- Cd2FeO3Cl (P4/nmm): DFT-HSE06 net magnetization 0.71 μB/atom
- triclinic CaNbVO6 (calcium niobium vanadium oxide) (No. 2), 67% unlike-species pairs, P-1 ordering: DFT-PBEsol (remark: doubtful: it relaxed to a cell whose proportions differ from the given one's by over 8%) onset energy of strong light absorption (abs. coeff. 10/μm) 3.039 eV, reflectance R at λ = 589 nm 17.10 %, index of refraction at 589 nm 2.410, k (589 nm) 0.000, index of refraction at 193 nm 1.980, k (193 nm) 1.101
- Lu2NO (R-3m): SevenNet-l3i5 (machine-learned potential) mean atomic volume 13.0 Å3/atom
- monoclinic Au6Sn5 intermetallic (No. 12): DFT-HSE06 (remark: doubtful: it includes the strain energy of another functional's geometry) E_f -0.05 eV/atom
- cubic MgScRhPt intermetallic (No. 216): LAK E_f -1.03 eV/atom
- orthorhombic TeSeO4 (No. 25): MACE-MPA-0+D3(BJ) (machine-learned potential) mean atomic volume 15.9 Å3/atom; vs expt.: TeSeO4 (P1): volume = 15.14 Å³/atom (diffraction)
- trigonal SrCd2As2 (strontium cadmium arsenide) (No. 164), uniaxially strained by +1.6% along [0001]: PBEsol+D3 mean atomic volume 24.5 Å3/atom
- trigonal Cd3ZnS3Te (No. 156), uniaxially strained by -2% along [11-20]: CAM-B3LYP calculated min. direct gap 3.025 eV
- rhombohedral PtAgF6 (platinum silver fluoride) (No. 148), at p = 4 GPa: DFT-r2SCAN calculated bandgap 0.00 eV
- rhombohedral MnInF6 (manganese indium fluoride) (No. 166): PBEsol+DMFT largest paramagnetic-state d-shell local moment at long times 2.935 Bohr magnetons, largest instantaneous d-shell magnetic moment 3.056 Bohr magnetons
- monoclinic NpSi2 (neptunium disilicide) (No. 15), ε_biax = +1% in the (010) plane: N12 electronic density of states near the Fermi level (within about 0.4 eV) 1.658 states/eV per atom, highest spin moment of any atom 3.502 Bohr magnetons
- orthorhombic TiRh6Al5 intermetallic (No. 65): DFT-PBEsol mean atomic volume 13.5 Å3/atom